With DFT-PBEsol, we obtain for Cd2PI(11-20) surface (P3m1, trigonal) (slab thickness = 4.3 Å) an E_vac − E_VBM of 5.70 eV.
Calculations on the (100) face of YTaO4 (yttrium tantalate) (P21, monoclinic) (slab thickness = 15.3 Å) with DFT (LDA) yield an E_vac − E_VBM of 7.12 eV.
Calculations on the (11-20) surface of Cd2Zn3S3Se2 (R3m) (4.0 Å film) with DFT-HSE06 yield an E_vac − E_VBM of 6.63 eV.
Calculations on a sheet of 3R-WS2 (R3m) (1 layer) with rev-vdW-DF2 yield an E_vac − E_VBM of 5.89 eV. As measured, WS2 (R3m) has an ionisation energy of 5.74 eV (film, 1 layer).
Calculations on the (010) surface of InSc2BN4 (Cm) (8.6 Å film) with DFT-PBE (remark: doubtful: the cells may differ in a second way, such as a distortion that only some of them made, so their differences needn't come from the stated change) yield an E_vac − E_VBM of 3.98 eV.
With DFT-PBE, we obtain for GaAlAsSb(11-20) surface (P3m1, trigonal) (slab thickness = 8.3 Å) an E_vac − E_VBM of 5.01 eV.
With DFT-PBE, we obtain for MgCd2ZnTe4(010) surface (Cm, monoclinic) (slab thickness = 6.9 Å) an E_vac − E_VBM of 5.37 eV.
With LAK, we obtain for cotunnite-type barium chloride(001) surface (slab thickness = 4.7 Å) an E_vac − E_VBM of 8.24 eV.
Calculations on a two-dimensional (2D) nanosheet of Bi2Te3 (bismuth telluride) (R-3m, rhombohedral) (2-layer-thick film) with r2SCAN+D4 yield an E_vac − E_VBM of 5.09 eV. Experimentally, Bi2Te3 (R-3m) has an ionisation energy of 5.3 eV (photoemission threshold).
With DFT-PBEsol, we obtain for Sc3InN4(010) surface (C2/m, monoclinic) (slab thickness = 6.4 Å) an E_vac − E_VBM of 4.20 eV.
With DFT-PBE, we obtain for a two-dimensional (2D) nanosheet of h-gallium telluride (3-layer-thick film) an E_vac − E_VBM of 4.54 eV. When GaTe (C2/m) is measured, the ionisation energy is 4.95 eV.
With DFT (LDA), we obtain for the (100) surface of SnSi2 (I-4m2) (4.1 Å film, hydrogen-capped) an E_vac − E_VBM of 4.94 eV.
Calculations on HfSiC2(11-20) surface (P63mc, hexagonal) (slab thickness = 6.6 Å) with DFT (LDA) yield an E_vac − E_VBM of 3.76 eV.
Calculations on CdZn4Se5(11-20) surface (R3m, rhombohedral) (slab thickness = 8.1 Å) with DFT-PBEsol yield an E_vac − E_VBM of 5.71 eV.
Calculations on a sheet of As2S3 (P-1) (2 layers) with HSE06@PBE yield an E_vac − E_VBM of 6.12 eV.
With DFT (LDA), we obtain for GeSiO4(001) surface (P21/c, monoclinic) (slab thickness = 7.0 Å) an E_vac − E_VBM of 7.43 eV.
With MS2, we obtain for the (110) surface of rock-salt CsCl (Fm-3m) (9.7 Å film) an E_vac − E_VBM of 5.71 eV. Experiment gives CsCl (Pm-3m) an ionisation energy of 7.71 eV (photoelectric threshold).
With DFT-PBE, we obtain for the (100) face of Na3PSe4 (sodium tetraselenophosphate) (P-421c, tetragonal) (slab thickness = 11.0 Å) an E_vac − E_VBM of 5.42 eV.
With DFT-PBE, we obtain for the (001) face of BiSeCl (bismuth selenochloride) (Pnma, orthorhombic) (slab thickness = 15.6 Å) an E_vac − E_VBM of 6.05 eV.
Calculations on a two-dimensional (2D) nanosheet of AlGaPBr with rev-vdW-DF2 yield an E_vac − E_VBM of 5.61 eV.
With r2SCAN+D3(BJ), we obtain for a two-dimensional (2D) nanosheet of Sn2S3Se (Cm, monoclinic) (2-layer-thick film) (remark: doubtful) an E_vac − E_VBM of 6.46 eV.
With LAK, we obtain for the (11-20) surface of Al5P2As3 (R3m) (7.9 Å film) an E_vac − E_VBM of 5.86 eV.
Calculations on rutile hafnia(001) surface (slab thickness = 4.8 Å) with LAK yield an E_vac − E_VBM of 5.12 eV.
Calculations on a two-dimensional (2D) nanosheet of SnGeBi2Sb2Se8 with DFT-r2SCAN (remark: doubtful) yield an E_vac − E_VBM of 5.64 eV.
With DFT-PBE, we obtain for SnSi2Ge3(100) surface (I-4m2, tetragonal) (4.0 Å film with H-terminated surfaces) an E_vac − E_VBM of 4.64 eV.
Calculations on In2PSb(11-20) surface (R3m, rhombohedral) (slab thickness = 8.9 Å) with DFT-PBE yield an E_vac − E_VBM of 4.85 eV.
Calculations on a two-dimensional (2D) nanosheet of alpha-tin monoxide (P4/nmm, tetragonal) (3-layer-thick film) with revPBE+D3(BJ) yield an E_vac − E_VBM of 4.14 eV. In the lab, SnO (P4/nmm) shows an ionisation energy of 4.65 eV (film, p-type, measured in air, photoelectron spectroscopy in air).
Calculations on the (11-20) surface of PbSnTe2 (R-3m) (4.5 Å film) with DFT-PBE yield an E_vac − E_VBM of 4.42 eV.
Calculations on a two-dimensional (2D) nanosheet of WMoS4 (Cm, monoclinic) (1-layer-thick film) with HSE06@PBE yield an E_vac − E_VBM of 6.04 eV.
Calculations on a two-dimensional (2D) nanosheet of CdI2-type tin diselenide (1-layer-thick film) with HSEsol yield an E_vac − E_VBM of 6.54 eV.
Calculations on the (11-20) face of LiBiO3 (lithium bismuthate) (R-3c, rhombohedral) (slab thickness = 8.2 Å) with DFT-PBE yield an E_vac − E_VBM of 7.20 eV.
Calculations on a sheet of Sb2Te3 (Pnma) (1 layer) with PBE+D3(BJ) yield an E_vac − E_VBM of 4.76 eV.